Crystal  Space group  Functional  Remark  Heat of formation [eV per atom]  measured
Sr2NbTiO6  P4/mmm, no. 123  PW91  -  -3.20  -
PbSi4C3Ge2  P3m1  rVV10  -  0.16  -
In3PAsSb  Cm, no. 8  PBEsol  -  -0.14  -
PtCuAl5  Cm  r²SCAN  -  -0.35  -
TaMoCSi  R3m, no. 160  LDA  doubtful: it includes the strain energy of another functional's geometry  -0.26  -
CaMnSO2  P4/mmm, no. 123  LDA  -  -1.91  -
HfZrSi2O8  I-4, no. 82  PBE  -  -3.09  -
HfZrC2  R-3m, no. 166  SCAN  doubtful: it includes the strain energy of another functional's geometry  -1.07  -
GeSiO4  Pnc2, no. 30  PBE  -  -2.00  -
Lu3GeN3O2  Fmm2, no. 42  PBEsol  -  -1.91  -
BaSrRu2O6  Amm2, no. 38  SCAN  doubtful: it includes the strain energy of another functional's geometry  -1.98  -
AlB3N4  Pm, no. 6  rev-vdW-DF2  -  -1.10  -
WSe3  P21/c  PBEsol  doubtful: it includes the strain energy of another functional's geometry  -0.05  -
PbTe  Pm-3m, no. 221  WC  -  -0.18  PbTe (Fm-3m): formation enthalpy -70.6 kJ/mol, or -0.366 eV per atom (at 298 K)
In2SeS  P2_1/m, no. 11  PBE+D3(BJ)  -  -0.53  -
Sr2AuCrO4  P4/mmm  PBEsol  not the ground state  -1.81  -